| compound | symmetry | system | measured | theory | remark | result |
|---|---|---|---|---|---|---|
| ordered Sn0.5Ge0.5 | F-43m | - | - | MACE-MPA-0 (machine-learned potential) | - | relative energy vs. the I-4m2 polymorph -129.6 meV atom⁻¹ |
| calcite-type ScBO3 | R-3c | at 6 GPa | - | r2SCAN | - | computed lowest direct bandgap 4.883 eV |
| CoWP | Pnma | - | - | PBE | - | first-shell P bond distance (max.) 2.622 Å |
| PdNiIn3 | P3m1 | -0.75% uniaxial strain along [0001] | - | PBEsol | doubtful | E(ε) − E(0) 0.668 meV atom⁻¹ |
| ordered InTe0.5Se0.375S0.125 | - | isolated sheet, biaxial strain ε∥ = +0.75% | - | PBEsol | doubtful | ionization potential 5.4 eV |
| RhCoPtAl3 | P4mm | - | - | PET-OMat-S (machine-learned potential) | - | V/N 13 Å³ per atom |
| Ta2Se5 | Pbam | - | - | SevenNet-l3i5+D3(BJ) (machine-learned potential) | doubtful: it relaxed to a cell whose proportions differ from the given one's by over 8% | formation energy from the elements -0.4 eV per atom |
| VNbTe4 | - | isolated sheet | - | PBE | - | vacuum work function 5.0 eV |
| HfWO4 | P2_1 | uniaxially strained by +1.2% along [100] | - | PBE | - | V/N 11 Å³ per atom |
| B5P3Sb2 | R3m | - | - | SCAN | - | V/N 14 Å³ per atom |
| CuIn2GeO6 | P-6m2 | - | - | LDA | - | total magnetic moment per atom 0.0 μ_B/atom |
| Si-II | - | - | Si (diamond cubic, Fd-3m): density 2329 kg/m³ (298 K) | r2SCAN | - | a 4.815 Å; c lattice constant 2.624 Å; D_calc 3.066 g/cc; avg. NN distance rNN 2.495 Å |
| ordered AlAs0.5Sb0.5 | P-4m2 | -2% (001) biaxial strain | - | PBE | - | E(ε) − E(0) 6.402 meV atom⁻¹; average in-plane stress (tensile positive) -1.939 GPa |
| CaAu2Se4 | I4_1/a | - | - | MACE-MPA-0 (machine-learned potential) | - | V/N 25 Å³ per atom |
| Pd2InGe | Pmn2_1 | - | - | PET-OMAD-S (machine-learned potential) | - | V/N 17 Å³ per atom |
| AuCu5Sn6 | C2/m | +3% biaxial (010) strain at constant perpendicular cell length | - | PET-OMat-S (machine-learned potential) | - | E(ε) − E(0) 17.55 meV atom⁻¹; average in-plane stress (tensile positive) 4.320 GPa |
| WReO6 | P4/mmm | +3% biaxial (110) strain at constant perpendicular cell length | - | PBE | - | avg. NN distance rNN 1.936 Å; shortest W–X distance (X in the first shell) 1.936 Å; first-shell W bond distance (max.) 1.991 Å |
| CoB | Cmcm | uniaxially strained by -1.2% along [100] | unstrained CoB (Pnma): volume 7.86 Å³/atom (diffraction) | LDA | - | V/N 7 Å³ per atom |
| Mg2ZnO3 | Immm | - | - | BLYP | - | formation energy from the elements -2.6 eV per atom |
| LaYSc2O6 | I-42m | +1% (110) biaxial strain | - | PBEsol | - | E(ε) − E(0) 2.603 meV atom⁻¹; average in-plane stress (tensile positive) 3.514 GPa |
| HfPtS2Se2 | - | isolated sheet, biaxial strain ε∥ = +1.6% | - | PBEsol | doubtful | CBM depth below vacuum 5.2 eV |
| MoTe2 | - | isolated sheet | - | LDA | - | computed lowest direct bandgap 1.247 eV |
| CoNiGeSi | Pm | -1% (001) biaxial strain | - | LDA | - | first-shell Ni bond distance (max.) 2.776 Å; strain perpendicular to the (001) plane 1.028 % |
| As2GaN3 | Pm | - | - | r2SCAN | - | average DOS within approximately ±0.4 eV of the Fermi level 0.103 states/eV per atom |
| AsAl2BN4 | Cm | - | - | PBE+D3(BJ) | - | conduction-band effective mass 1.08 m₀ |
| InScO3 | P3m1 | - | - | MACE-MPA-0 (machine-learned potential) | without LO-TO splitting | highest optical phonon frequency at Γ 542 cm⁻¹ |
| NiPdSi2 | P2_1 | under an applied pressure of 12 GPa | - | r2SCAN+rVV10+SOC | - | computed band-gap energy 0.0 eV |
| L12 Fe3Pt | Pm-3m | -1% uniaxial strain along [001] | unstrained Fe0.75Pt0.25 (alloy, Fm-3m): saturation moment per atom 2.2 μB (magnetization) | PBE | - | total magnetic moment per atom 2.0 μ_B/atom |
| GaAl2N3 | Cm | +1.5% biaxial (010) strain at constant perpendicular cell length | - | PET-OMAD-S (machine-learned potential) | - | E(ε) − E(0) 6.662 meV atom⁻¹; average in-plane stress (tensile positive) 6.446 GPa |
| TiTaNbN3 | C2 | - | - | PBE | - | V/N 10 Å³ per atom |
| WMo2 | P-3m1 | - | - | PBEsol | - | a 4.438 Å; c lattice constant 2.720 Å; D_calc 13.45 g/cc; avg. NN distance rNN 2.716 Å |
| CsCl-type RuSi | Pm-3m | +3% biaxial (110) strain at constant perpendicular cell length | - | PET-MAD-S 1.6 (machine-learned potential) | without LO-TO splitting | highest optical phonon frequency at Γ 226 cm⁻¹ |